CdGePSb [I212121, No. 24], lattice fixed to that of CdGePAs
functional: r²SCAN
remark: without LO-TO splitting
ω_max(Γ): 391 cm⁻¹

AuCuAl [Ama2]
functional: PBEsol
remark: without LO-TO splitting
ω_max(Γ): 289 cm⁻¹

niobium molybdenum silicide (NbMoSi4) [P4/mmm, No. 123]
functional: SevenNet-0 (machine-learned potential)
remark: without LO-TO splitting
ω_max(Γ): 330 cm⁻¹

HfP2O6F2 [P-3m1, No. 164]
functional: HSE06+D3
remark: without LO-TO splitting
ω_max(Γ): 1179 cm⁻¹

indium nitride (InN), [1-100], [0001] shear strain component = +1.5%
functional: r²SCAN
remark: without LO-TO splitting
ω_max(Γ): 573 cm⁻¹
experiment: InN (F-43m): highest zone-centre phonon = 457 cm⁻¹ (film, Raman scattering)

KAgPCl6 [C2, No. 5]
functional: PET-MAD-S 1.6 (machine-learned potential)
remark: without LO-TO splitting
ω_max(Γ): 396 cm⁻¹

Ba2N2H [C2/c, No. 15], biaxially strained by -1% in the (001) plane
functional: r²SCAN
remark: without LO-TO splitting
ω_max(Γ): 1312 cm⁻¹

Hf2TiS2Se4 [P3m1], -3% biaxial strain in the (0001) plane
functional: rVV10
remark: without LO-TO splitting
ω_max(Γ): 327 cm⁻¹